Computed values

rhombohedral PdSiF6 in R-3m, #166 by DFT (PBEsol) (remark: without LO-TO splitting) → highest zone-center phonon frequency 730 cm-1
rhombohedral Zn3PbS2Te2 in R3m, #160 by DFT (PBEsol) (remark: without LO-TO splitting) → highest zone-center phonon frequency 305 cm-1
trigonal Ga3Sr3Ge2SbO14 in P321, #150, (0001) biaxial strain, ε = +3% by DFT (r2SCAN) (remark: without LO-TO splitting) → highest zone-center phonon frequency 811 cm-1
cubic KCsBr2 in Fm-3m, #225 by PET-OMat-S+D3(BJ) (machine-learned potential) (remark: without LO-TO splitting) → highest zone-center phonon frequency 82 cm-1
monoclinic Ga2Ag2GeO6 in C2/m, #12, external pressure of 9 GPa by PET-OMat-S (machine-learned potential) (remark: without LO-TO splitting) → highest zone-center phonon frequency 647 cm-1
InAl2BN4 in P-42m, at 7.5 GPa by DFT (PBEsol) (remark: without LO-TO splitting) → highest zone-center phonon frequency 758 cm-1
monoclinic Sn2SiGe3 in Cm, #8 by DFT (PBEsol) (remark: without LO-TO splitting) → highest zone-center phonon frequency 370 cm-1
Fe2CoMn2Ni in P4mm by DFT (r2SCAN) (remark: without LO-TO splitting) → highest zone-center phonon frequency 299 cm-1
trigonal La2O2Te (lanthanum oxytelluride) in P-3m1, #164 by DFT (PBEsol) (remark: without LO-TO splitting) → highest zone-center phonon frequency 380 cm-1
γ-tungsten trioxide by hybrid DFT (HSE06) (remark: doubtful; without LO-TO splitting) → highest zone-center phonon frequency 1115 cm-1
Lu2PtPd in Fm-3m by DFT (PBEsol) (remark: without LO-TO splitting) → highest zone-center phonon frequency 131 cm-1
rhombohedral In2B5N6P in R3m, #160, lattice fixed to that of Ga2B5N6P by DFT (PBEsol) (remark: without LO-TO splitting) → highest zone-center phonon frequency 1395 cm-1
trigonal MnInCaF6 in P312, #149 by DFT (PBEsol) (remark: without LO-TO splitting) → highest zone-center phonon frequency 424 cm-1
GdVO4 in I41/a by hybrid DFT (HSE06) (remark: without LO-TO splitting) → highest zone-center phonon frequency 876 cm-1; vs observed: highest zone-centre phonon 830 cm⁻¹ (Raman)
hexagonal Al5Mn in P-62m, #189, (0001) biaxial strain, ε = +1% by DFT (LDA) (remark: without LO-TO splitting) → highest zone-center phonon frequency 420 cm-1
tetragonal LaBaO in P4/nmm, #129 by DFT (r2SCAN) (remark: without LO-TO splitting) → highest zone-center phonon frequency 369 cm-1